Task: estimate the DFT-r2SCAN result for Heusler Cu$_2$TiAl.
Answer: volume 13.4 Å³ per atom
Experimentally, it has a volume of 13.66 Å³/atom (diffraction).

Task: estimate the DFT-r2SCAN result for ZnF2 [I4/m].
Answer: volume 14.2 Å³ per atom
When ZnF2 (P42/mnm) is measured, the volume is 11.55 Å³/atom (diffraction).

Task: estimate the r2SCAN+rVV10 result for Lu2OsCF2 [Immm].
Answer: volume 14.0 Å³ per atom

Q: What does r2SCAN+rVV10 give for CaPdH$_2$ [P4/mmm, #123]?
A: The volume is 11.8 Å³ per atom.

Task: estimate the r2SCAN+rVV10 result for NaSnAs [P63mc].
Answer: volume 27.7 Å³ per atom

Q: What does DFT-r2SCAN give for B1 AgBr?
A: The volume is 24.2 Å³ per atom.
When it is measured, the volume is 24.04 Å³/atom (diffraction).

Task: estimate the DFT-r2SCAN result for Ca6P3N [R3].
Answer: volume 25.2 Å³ per atom

Task: estimate the DFT-r2SCAN result for orthorhombic AgSCN [Pnnm].
Answer: volume 20.2 Å³ per atom
Experimentally, it has a volume of 20.16 Å³/atom (diffraction).

Q: What does HSE06+D3 give for Cd$_3$S$_2$Br$_2$ [R$\bar{3}$m, #166]?
A: The volume is 22.9 Å³ per atom.

Q: What does DFT-r2SCAN give for LaLuHgCd [F$\bar{4}$3m, #216]?
A: The volume is 27.2 Å³ per atom.

Task: estimate the DFT-r2SCAN result for K$_2$Sn$_2$O$_3$ [R32, #155].
Answer: volume 21.3 Å³ per atom
Experiment gives K2Sn2O3 (R-3m) a volume of 21.28 Å³/atom (diffraction).

Task: estimate the r2SCAN+D4 result for CuTeSeCl [P2$_1$/c, #14].
Answer: volume 25.3 Å³ per atom

Q: What does r2SCAN+D3 give for Ba2PtCl2 [P-3m1]?
A: The volume is 32.4 Å³ per atom.

Q: What does r2SCAN+rVV10 give for CdZn$_3$O$_4$ [Pmn2$_1$, #31]?
A: The volume is 12.7 Å³ per atom.

Task: estimate the r2SCAN+rVV10 result for Sr$_2$AtIF$_2$ [P4mm, #99].
Answer: volume 27.3 Å³ per atom

Q: What does r2SCAN+rVV10 give for Ba₃AsBr₃ [P2/m, no. 10]?
A: The volume is 37.7 Å³ per atom.